DFT results

Al4 Cu1 Ir2 Ru1 (space group P4mm) was studied in DFT (r2SCAN), where its phonon-limited resistivity at 300 K equals 9 μΩ cm.

Within DFT-PBEsol, Ba2 Na1 Sr1 (space group Cmmm) (remark: doubtful: it relaxed to a cell whose proportions differ from the given one's by over 8%) is found to have a volume of 53 Å³ per atom.

B1 Sb1 (space group P4_2/mnm) was studied in MACE-MPA-0+D3(BJ) (machine-learned potential), where its lowest optical phonon at the zone centre (negative if imaginary) equals 29.88 cm⁻¹.

AgCuTl2S4 (space group I-42m) (+3.6% biaxial strain in the (001) plane) was studied in DFT-PBEsol (remark: without LO-TO splitting), where its highest zone-center phonon equals 281 cm⁻¹.

Within DFT (LDA), Mo1 N3 Nb2 (space group P6_3/mmc) is found to have a formation energy of -1.2 eV per atom.

In2SeCl4 (space group I4/mmm) was studied in DFT-PBEsol, where its formation energy equals -0.6 eV per atom.

PdSeO4 (space group C2/c) (on the lattice of PdSO4) was studied in hybrid DFT (HSE06), where its calculated smallest direct gap equals 3.504 eV.

Within PET-OMAD-S (machine-learned potential), YLu3Zr2P6 (space group Amm2) (remark: without LO-TO splitting) is found to have a highest zone-center phonon of 339 cm⁻¹.

Within r²SCAN+rVV10, Bi2 Ga2 S1 Te5 (space group R3m) is found to have a density of 6.883 g/cm³, a mean distance to the nearest neighbour of 2.854 Å, a lattice constant a of 4.135 Å, a lattice constant c of 60.00 Å and a mean distance from the Ga site to its 6 nearest neighbours of 2.881 Å.

Within SevenNet-l3i5 (machine-learned potential), NaLi2N9 (space group C2/m) is found to have a transverse speed of sound in a polycrystal of 2.332 km/s and an elastic Debye temperature of 336.3 K.

Within hybrid DFT (HSE06), Ge2 Nb2 Y1 (space group I4/mmm) is found to have a calculated band gap of 0.0 eV.

Mg5 Te6 Zn1 (space group P-31m) was studied in r²SCAN+SOC, where its volume equals 26 Å³ per atom.

Within HSE06+D3(BJ), In2Ga2STeSe2 (space group Pm) is found to have a formation energy of -0.6 eV per atom.

Be2 Cd2 S1 Te3 (space group Pmm2) was studied in DFT-PBEsol, where its calculated smallest direct gap equals 1.098 eV.

Within DFT (LDA), CdLaYAl (space group F-43m) (on the lattice of MgLaYAl) is found to have a density of states within about 0.2 eV of the Fermi level of 0.926 states/eV per atom and a mean Fermi velocity of 2.618 10⁵ m/s.

Mg3ZnS3Se (space group P3m1) was studied in MACE-MPA-0 (machine-learned potential), where its lowest optical phonon at the zone centre (negative if imaginary) equals 49.94 cm⁻¹.

Within DFT (LDA), At1 Cl2 Li3 (space group Imm2) is found to have a calculated band gap of 3.0 eV.

SnMoTe4 (space group Pmmn) was studied in DFT (LDA), where its volume equals 28 Å³ per atom.

Within SevenNet-l3i5 (machine-learned potential), Mo1 Ru1 W1 (space group P4/nmm) is found to have an elastic constant C44 of 108.4 GPa, a Poisson's ratio (Hill average) of 0.377, a longitudinal speed of sound in a polycrystal of 5.178 km/s, a transverse speed of sound in a polycrystal of 2.302 km/s and an elastic Debye temperature of 310.6 K.

Within rVV10, Br2 Ga1 I1 (space group C2/m) is found to have a formation energy of -0.7 eV per atom.

Within B1WC, Ag1 Ca1 Sb1 (space group F-43m) is found to have a volume of 25 Å³ per atom. In the lab, Ag1 Ca1 Sb1 (Pnma) shows a volume of 24.75 Å³/atom (diffraction).

Within optB88-vdW, Cl5 F1 Fr1 Pt1 (space group Cm) is found to have a density of states within about 0.4 eV of the Fermi level of 1.143 states/eV per atom.

AgGa2PTe2 (space group I-4m2) was studied in hybrid DFT (HSE06), where its calculated band gap equals 1.0 eV.

Ge1 I4 Si3 Te4 (space group P1) (-2.25% biaxial strain parallel to (010)) was studied in rVV10, where its volume equals 35 Å³ per atom.